According to PBE, ordered Hf0.5Zr0.5 (P-3m1, No. 164) (2/2 superlattice) has an out-of-plane (c-axis) ρλ product of 13.94 10⁻¹⁶ Ω m².
According to r2SCAN, CsCl-type caesium bromide has a V/N of 40 Å³/atom.
At the MACE-MPA-0 (machine-learned potential) level, strontium titanium oxide (P4mm, No. 99) shows a ΔH_f of -3.3 eV per atom. In experiments on SrTiO3 (Pm-3m), the formation enthalpy is -1672.4 kJ/mol (298 K).
At the PBE+D3 level, a two-dimensional crystal of ordered In0.5Ga0.5S (remark: doubtful) shows an IP of 6.5 eV.
At the LDA level, a two-dimensional crystal of platinum(IV) selenide (bilayer, 0° twist, Se over deeper-lying Se) shows a CBM depth below vacuum of 4.8 eV.
At the PBE+D3(BJ) level, a two-dimensional crystal of GaSeTeTl (parallel-stacked bilayer with Te in the hollow position) shows a bilayer binding energy of 0.337 J/m2.
According to LDA, Co4AgAuZn2 (P2/m) (1 + 1 superlattice) has a V/N of 12 Å³/atom.
At the PBE level, H7Hf4O (P-43m, No. 215) shows a near-Fermi-level density of states (DOS, window half-width ≈ 0.4 eV) of 0.290 states/eV per atom.
At the SevenNet-l3i5 (machine-learned potential) level, Pb2HfZrO6 (P4mm) (2 + 2 superlattice) shows a V/N of 15 Å³/atom.
At the PBE level, HLaO2 (P21/m, No. 11) shows a ΔH_f of -2.6 eV per atom.
At the PET-OMAD-S (machine-learned potential) level, ordered Ga0.5Al0.5N (Pmn21, No. 31) shows a V/N of 11 Å³/atom.
According to PBE+D3, a sheet of Bi2SeTe2 (two layers, parallel, Te over Se) has a CBM depth below vacuum of 4.6 eV.
According to LDA, a sheet of ScSbSe2Te (two layers, parallel, Te over Sb) (remark: doubtful: the gap is so narrow that the bands may be crossed or inverted) has a calculated direct gap E_g,dir of 0.017 eV.
According to PBE, PtAs2 (C2/c) (remark: doubtful: the k-points may have missed a band edge, or a crossing of bands) has a m_e* of 0.28 m0.
At the PBEsol level, ordered Ba0.5Sr0.5O2 (Pmmn, No. 59) (2/2 superlattice) shows a V/N of 15 Å³/atom.
At the GFN1-xTB (tight binding) level, diamond cubic Si (Fd-3m) shows a V/N of 22 Å³/atom. Measurements on it find a volume of 20.02 Å³/atom (diffraction).